Calculated properties

Crystal & Space group & Functional & Remark & Result & experiment \\
\hline
tetragonal U2GeN2 & I4/mmm & DFT (PBE) & - & maximum atomic magnetic moment μ_max 0.86 Bohr magnetons; saturation magnetisation μ_0M_s 0.28 T; absolute spin polarisation at the Fermi level 91 %; min(E_non-FM) − EFM 28 meV per magnetic atom & - \\
Tl3AlF6 & R-3 & r2SCAN+rVV10 & - & formation energy -2.75 eV per atom & - \\
orthorhombic NbPS & Immm & HSE06 hybrid DFT & - & ρ 5.39 g/cc; energy above the convex hull of competing phases 57 meV/atom & density 5.29 g/cm³ (powder) \\
Tl3AuTeO5 & P-1 & r2SCAN+rVV10 & - & formation energy -0.86 eV per atom & - \\
LiAg3I4 & P-43m & r2SCAN+rVV10 & - & calculated bandgap 2.37 eV & - \\
RbPbSb & Imm2 & r2SCAN, of the electrons alone, at long wavelengths & - & optical index n 4.177; Δn 1.508 & - \\
monoclinic Li3GaAl2O6 & C2/m & DD-r2SCANH with spin-orbit coupling & - & calculated bandgap 9.19 eV & - \\
orthorhombic PbFeO(BO3) & Pnma & HSE06 hybrid DFT & - & calculated Eg^dir 3.58 eV; ρ 5.97 g/cc & - \\
orthorhombic TiNiSi & Pnma & r2SCAN meta-GGA & - & calculated bandgap 0.00 eV & - \\
tetragonal Sr2LaTi2O7 & I4mm & r2SCAN meta-GGA & the magnetic order is undecided & maximum atomic magnetic moment μ_max 0.33 Bohr magnetons; saturation magnetisation μ_0M_s 0.00 T; absolute spin polarisation at the Fermi level 0.0 %; min(E_non-FM) − EFM -1 meV per magnetic atom & - \\
triclinic Li3Al2H8(BH4) & P1 & DD-RSH-CAM & - & calculated bandgap 9.17 eV & - \\
orthorhombic TlC4Br & Immm & r2SCAN+rVV10 & - & ρ 5.27 g/cc; energy above the convex hull of competing phases 24 meV/atom; cohesive energy per atom 6.07 eV per atom; density of states at the Fermi level 0.00 per eV per atom & - \\
Fe2Ir & I41/amd & r2SCAN meta-GGA & - & cell volume per atom 13.0 Å3/atom & - \\
cubic Mn3Si2B3O12 & Ia-3d & r2SCAN+U & - & calculated bandgap 0.00 eV & - \\
CrN & P63mc & DFT (PBE) & - & ρ 6.69 g/cc; energy above the convex hull of competing phases -138 meV/atom; cohesive energy per atom 5.21 eV per atom; density of states at the Fermi level 0.50 per eV per atom & CrN (B1, Fm-3m): density 6.1 g/cm³ (X-ray density); CrN (rock-salt, Fm-3m): cohesive energy 5.15 eV per atom \\
RbBH4 & Fm-3m & r2SCAN+rVV10 & - & cell volume per atom 14.0 Å3/atom & - \\
monoclinic MnFeSiN3 & C2 & r2SCAN meta-GGA & - & total magnetic moment per atom 0.00 μB per atom & - \\
tetragonal Cs2HgSn & P-4m2 & r2SCAN meta-GGA & - & ρ 4.75 g/cc; energy above the convex hull of competing phases 78 meV/atom; cohesive energy per atom 1.54 eV per atom; density of states at the Fermi level 0.43 per eV per atom & - \\
orthorhombic AgCoCl3 & C222_1 & r2SCAN+rVV10 & - & total magnetic moment per atom 0.00 μB per atom & - \\
orthorhombic Tl2HgTe2 & Pbam & r2SCAN+rVV10 & - & bulk elastic modulus 18 GPa & - \\
monoclinic K7Mn2O6Br3 & Cm & r2SCAN meta-GGA & - & cell volume per atom 27.5 Å3/atom & - \\
LiFe4Al8 & I4/mmm & r2SCAN meta-GGA & - & total magnetic moment per atom 0.58 μB per atom & - \\
monoclinic FeVO4 & P2/c & DFT (PBE) & - & maximum atomic magnetic moment μ_max 3.53 Bohr magnetons; saturation magnetisation μ_0M_s 0.00 T; min(E_non-FM) − EFM -70 meV per magnetic atom & FeVO4 (P-1): ordered moment 4.51 μB (for Fe, the largest of three sites, along the ellipse's major axis, at 2 K, by neutron diffraction) \\
tetragonal Sc2CoAl4Si2 & I4/mmm & r2SCAN meta-GGA & - & shear modulus 74 GPa; Young's modulus (Y) 181 GPa & - \\